MACE-MPA-0+D3(BJ) (machine-learned potential) predicts that ScPb2NbO6 in Pmm2 has a mean atomic volume of 14 Å3/atom.
GGA-PBEsol predicts that cuprite (dicopper oxide) (+1.5% uniaxial strain along [111]) (remark: without LO-TO splitting) has an ω_max(Γ) of 665 cm^-1. In experiments on unstrained Cu2O (Pn-3m), the highest zone-centre phonon is 79 meV (Γ4- (Γ15-) mode).
PET-OMAD-S+D3(BJ) (machine-learned potential) predicts that GeSi7C8 in Pm has an E_f of -0.2 eV per atom.
optB86b-vdW predicts that tetragonal AuGa3 in #139 (remark: doubtful: it includes the strain energy of another functional's geometry) has a relative total energy (Amm2 phase taken as zero) of 27.64 meV/atom.
LAK predicts that Ti3SiO8 in P2/m (-1.2% biaxial strain in the (001) plane) has a hole effective mass (harmonic mean over directions) of 2.213 m_e.
SCAN gives Hf3VO8 in C2/m a largest atomic spin magnetic moment of 0.990 μB.
GGA-PBE gives a free-standing 2D crystal of AgInI2 (-1.6% uniaxial strain along a shortest lattice vector) an a-axis lattice constant of 4.520 Å, a b of 9.329 Å, an average nearest-neighbor distance of 2.950 Å, a z_max − z_min of the atomic positions of 5.490 Å, a smallest first-neighbour distance of silver of 2.860 Å and a longest Ag–X distance (X = first-shell neighbor) of 3.087 Å.
GGA-PBE predicts that orthorhombic barium dioxide (BaO2) in #62 (remark: doubtful: this method may have relaxed the cell to another structure than the given one) has a mean atomic volume of 18 Å3/atom. Experiment gives BaO2 (I4/mmm) a volume of 16.52 Å³/atom (diffraction).
PET-OMat-S (machine-learned potential) predicts that tetragonal Ti6PtPd in #123 has a Hill shear modulus of 25.27 GPa, a Hill Young's modulus E_H of 71.07 GPa, a single-crystal elastic constant C11 of 162.3 GPa, a single-crystal elastic constant C12 of 113.1 GPa, a single-crystal elastic constant C13 of 111.5 GPa and a single-crystal elastic constant C33 of 142.9 GPa.
r²SCAN gives Si4GeSn3 in P2 (-1% biaxial strain in the (001) plane) a longest Sn–X distance (X = first-shell neighbor) of 2.719 Å and a lattice strain perpendicular to the (001) planes of 0.818 %.
GGA-PBEsol predicts that orthorhombic ZrPtSi2 in #31 has an average DOS within approximately ±0.2 eV of the Fermi level of 0.266 states/eV per atom.
PET-MAD-S 1.6+D3(BJ) (machine-learned potential) gives tetragonal γ-lithium metaaluminate (+0.8% biaxial strain in the (001) plane) an energy difference ΔE with respect to the unstrained lattice of 0.662 meV/atom and an average in-plane stress (σ_xx + σ_yy)/2 (tensile > 0) of 1.292 GPa.
rev-vdW-DF2 predicts that a free-standing 2D crystal of Hf2VS6 has an average DOS within approximately ±0.2 eV of the Fermi level of 0.464 states/eV per atom, a spin polarisation of the electronic states near the Fermi level of 95.02 % and a largest atomic spin magnetic moment of 0.962 μB.
PW91+SOC gives rock-salt RbBr in Fm-3m an average electron effective mass of 0.38 m_e.
AM05 gives cubic yttrium hexaboride (YB6) in #221 an average DOS within approximately ±0.2 eV of the Fermi level of 0.121 states/eV per atom, a Hill Young's modulus E_H of 208.1 GPa, a single-crystal elastic constant C11 of 470.1 GPa and a single-crystal elastic constant C12 of 30.53 GPa. When it is measured, the Young's modulus is 383 GPa.
PBE0@PBE gives Al2PAs in R3m (-1.2% biaxial strain in the (11-20) plane) a theoretical E_g (direct) of 3.577 eV.
SevenNet-l3i5+D3(BJ) (machine-learned potential) gives trigonal WSSe in #164 a mean atomic volume of 19 Å3/atom.
GGA-PBE gives tetragonal zirconium oxide (-4.5% biaxial strain in the (100) plane) (remark: without LO-TO splitting) an ω_max(Γ) of 685 cm^-1. As measured, unstrained ZrO2 (tetragonal, P42/nmc) has a highest zone-centre phonon of 648 cm⁻¹ (powder, Raman spectroscopy).
GGA-PBE gives a free-standing 2D crystal of zinc dichloride (ZnCl2) (+1% biaxial strain in its plane) an energy difference ΔE with respect to the unstrained lattice of 0.892 meV/atom and a mean in-plane stress (σ_xx + σ_yy)/2 (negative in compression) of 0.548 N/m.
PET-OMAD-S (machine-learned potential) predicts that BiSc2GaN4 in C2/m has an E_f of -0.8 eV per atom.
GGA-PBEsol gives rhombohedral BaTiO3 in R3m (+2% biaxial strain in the (0001) plane, other dimensions held) an average nearest-neighbor distance of 2.051 Å, a smallest first-neighbour distance of barium of 2.774 Å and a longest Ba–X distance (X = first-shell neighbor) of 2.931 Å.
GGA-PBE predicts that NaHF2 in R-3m has a theoretical band-gap energy of 7.0 eV.
AM05 gives defect chalcopyrite HgGa2S4 in I-4 an average electron effective mass of 0.19 m_e.
rVV10 gives 1T-vanadium dichloride (remark: not the ground state) a single-crystal elastic constant C44 of 8.53 GPa and a largest atomic spin magnetic moment of 2.457 μB.
GGA-PBEsol predicts that orthorhombic HfSnS4 in #65 (at 3 GPa) has an average DOS within approximately ±0.2 eV of the Fermi level of 0.071 states/eV per atom.
SCAN gives trigonal Cd3HgZn2Te6 in #156 (at 1.5 GPa) an average electron effective mass of 0.06 m_e.
r²SCAN+rVV10 gives IrAs in P63/mmc (remark: doubtful: it includes the strain energy of another functional's geometry) an E_f of -0.2 eV per atom.
GGA-PBEsol predicts that tetragonal strontium manganese trioxide (SrMnO3) in #140 has an a-axis lattice constant of 5.336 Å, a c-axis lattice parameter of 7.550 Å, a density ρ of 5.888 g/cm^3 and an average nearest-neighbor distance of 2.038 Å.
rigid-ion Morse (force field) gives tetragonal CaSrTi2O6 in #123 a minimum optical phonon frequency ω_min at the Γ point (imaginary modes negative) of -69.94 cm^-1.
GGA-PBE predicts that monoclinic Al12Sb3PAs8 in #8 (+1.5% biaxial strain in the (001) plane) has an a-axis lattice constant of 13.89 Å, a b of 12.58 Å, a c-axis lattice parameter of 7.075 Å, a density ρ of 3.611 g/cm^3, an average nearest-neighbor distance of 2.502 Å and a smallest first-neighbour distance of phosphorus of 2.414 Å.
HSE gives AlN in F-43m (on the lattice of GaN) a theoretical band-gap energy of 4.5 eV. In the lab, unstrained AlN (zincblende, F-43m) shows a band gap of 5.4 eV (298 K).
GGA-PBE predicts that B2 TiCo has an a-axis lattice constant of 2.979 Å, a density ρ of 6.705 g/cm^3 and an average nearest-neighbor distance of 2.580 Å. In the lab, it shows a = 2.988 Å (cubic).